Computed values

1. Ba3CaO4 [Cmmm]: r²SCAN direction-averaged hole mass mh (harmonic mean) 0.950 m_e
2. Mg2Al [Pnma]: LDA (VWN) (remark: doubtful: it includes the strain energy of another functional's geometry) total energy with respect to the C2/c structure 12.46 meV/atom
3. PtSCl2 [P-1], -2.4% biaxial strain in the (100) plane: DD-RSH-CAM calculated E_gap 3.51 eV
4. corundum-type dititanium trioxide [R-3c], +3% uniaxial strain along [1-100]: r²SCAN cell volume per atom 10.5 Å3/atom; vs expt.: unstrained Ti2O3 (R-3c): volume 10.53 Å³/atom (diffraction)
5. Fe5Co2 [C2/m], +3% uniaxial strain along [010], other dimensions held: PBEsol (remark: doubtful) strain-induced change in total energy 8.413 meV/atom
6. Lu5TiZn6 [Immm], on the lattice of Y5TiZn6: r²SCAN net magnetization 0.15 μB/atom
7. ordered InAs0.875Sb0.125 [P-4m2]: HSE06 average electron effective mass 0.02 m_e
8. MgGe5O6 [P4mm], at 3 GPa: PBE0@PBE calculated minimum direct energy gap 2.411 eV